MACE-MPA-0 (machine-learned potential) gives Cu2MnPtS4 (space group I-42m) an E_f of -0.29 eV per atom.

LDA gives TaWCrC (space group P-3m1) (+1.2% uniaxial strain along [0001]) a mean transverse strain ε_trans of -0.282 %.

PBEsol gives Cr3Si-type Mo3Pt (-1.6% uniaxial strain along [111]) a volume per atom of 15.2 Å3/atom. In the lab, unstrained Mo3Pt (Pm-3n) shows a volume of 15.50 Å³/atom (diffraction).

PET-OMAD-S (machine-learned potential) predicts that Mo2Si5C7 (space group R3m) (+2% biaxial strain in the (0001) plane) has a volume per atom of 11.3 Å3/atom.

r2SCAN gives NaMgF3 (space group Pnma) (+2.25% biaxial strain in the (001) plane, other dimensions held) (remark: without LO-TO splitting) a top zone-centre optical mode of 476 cm-1.

PBE predicts that TaMo (space group Cmmm) has an aggregate shear-wave velocity V_S of 2.421 km s⁻¹ and a Debye characteristic temperature from elastic data of 315.6 K.

r2SCAN predicts that PdPtNi2Si4 (space group Pm) has a ρ of 8.157 g/cm3, a mean nearest-neighbor separation of 2.343 Å, a cell length a of 5.376 Å, a cell parameter along the b axis of 3.442 Å, a lattice parameter c of 5.844 Å and a conventional-cell β of 90.05 °.

PBE gives GaInBN3 (space group P3m1) an effective mass of electrons of 0.17 m_0.

PBEsol gives zinc (space group Fmmm) a density of states N(E) averaged over approximately E_F ± 0.2 eV of 0.239 states/eV per atom.

r2SCAN gives cubic perovskite cesium cadmium fluoride (-1% biaxial strain in the (001) plane) a strain energy per atom of 1.895 meV atom⁻¹ and a mean biaxial stress (tension positive) of -1.391 GPa.

PBEsol predicts that ordered CdS0.5Se0.5 (space group Pm) has a cell length a of 7.305 Å, a cell parameter along the b axis of 4.217 Å, a lattice parameter c of 13.75 Å, a ρ of 5.266 g/cm3, a mean nearest-neighbor separation of 2.554 Å and a conventional-cell β of 90.02 °.

SevenNet-0 (machine-learned potential) gives Ge2SiN4 (space group P21/m) (+3% biaxial strain in the (001) plane) a strain energy per atom of 21.13 meV atom⁻¹ and a mean biaxial stress (tension positive) of 9.136 GPa.

PBEsol gives AuCu3Sn4 (space group P2/m) (+3% uniaxial strain along [100]) a longest Au–neighbour distance in the first coordination sphere of 2.813 Å and a mean transverse strain ε_trans of -0.813 %.

HSE06@PBE predicts that Zn2InGaO5 (space group P63/mmc) (remark: doubtful: the step to a band edge, which was taken from another method's bands, may not hold here) has a theoretical E_gap of 2.85 eV. Measurements on it find a band gap of 3.23 eV (powder, optical gap).

PBE predicts that ordered Hf0.5Zr0.5SiO4 (space group Pmm2) (remark: doubtful: it includes the strain energy of another functional's geometry) has an E_f of -2.47 eV per atom.

PBE+U predicts that NaCrAs2O7 (space group P21) has a volume per atom of 13.6 Å3/atom.

PBE predicts that ScHf5 (space group P-62m) (at 2 GPa) has a cell length a of 5.530 Å, a lattice parameter c of 5.016 Å, a ρ of 11.72 g/cm3, a mean nearest-neighbor separation of 3.108 Å, a shortest Hf–neighbor distance in the first coordination shell of 3.104 Å and a longest Hf–neighbour distance in the first coordination sphere of 3.246 Å.

PET-MAD-S 1.6+D3(BJ) (machine-learned potential) predicts that ScSbI6 (space group R3) has a softest optical mode frequency at q = 0 (negative if unstable) of 41.20 cm-1.

PBE predicts that orthorhombic Ti3Sn (-1% biaxial strain in the (010) plane) has a volume per atom of 17.8 Å3/atom.

PET-OMAD-S (machine-learned potential) gives ordered Sn0.125Si0.875 (space group Cm) (+3% uniaxial strain along [100]) a strain energy per atom of 6.996 meV atom⁻¹ and a uniaxial tensile stress (negative in compression) of 3.458 GPa.

LDA predicts that AlB5N6 (space group P-62m) has an effective mass of electrons of 0.95 m_0.

PET-OMat-S (machine-learned potential) gives TiMoCoAl (space group Pmmm) (+3% biaxial strain in the (010) plane, other dimensions held) a softest optical mode frequency at q = 0 (negative if unstable) of 97.44 cm-1.

PBE predicts that ordered Mg0.5Zn0.5SiN2 (space group Pc) (+2% biaxial strain in the (001) plane, other dimensions held) has an effective mass of electrons of 0.32 m_0.

r2SCAN predicts that GaB5As6 (space group Pmm2) (-2% uniaxial strain along [001]) has a cell length a of 3.486 Å, a cell parameter along the b axis of 10.56 Å, a lattice parameter c of 4.844 Å, a ρ of 5.338 g/cm3, a mean nearest-neighbor separation of 2.097 Å and a shortest As–neighbor distance in the first coordination shell of 2.049 Å.

SevenNet-0 (machine-learned potential) predicts that SbAlPAs (space group P3m1) has an E_f of -0.20 eV per atom.

PBEsol gives Co15Al4 (space group P4/mmm) (-1% biaxial strain in the (001) plane) a relative change in the (001) interplanar spacing of 1.880 %.

PBEsol predicts that barium zirconium sulfide (space group P3m1) has an effective mass of electrons of 0.76 m_0.

GLLB-SC gives indium monotelluride (space group P63/mmc) (at 2 GPa) a theoretical minimum vertical band gap of 0.816 eV. Experimentally, InTe (P63/mmc) has a band gap of 1.8 eV (film, 2 layers, scanning tunnelling spectroscopy).

vdW-DF predicts that TiNbAl6 (space group C2/m) (at 8 GPa) has a density of states N(E) averaged over approximately E_F ± 0.2 eV of 0.330 states/eV per atom.

RPBE predicts that L12 PdCu3 (remark: without LO-TO splitting) has a top zone-centre optical mode of 222 cm-1.

PBE gives CeYCo4Si4 (space group C2/m) (-1% biaxial strain in the (001) plane) a volume per atom of 14.8 Å3/atom.

PET-MAD-S 1.6 (machine-learned potential) gives InBPSb (space group Pmm2) an E_f of 0.13 eV per atom.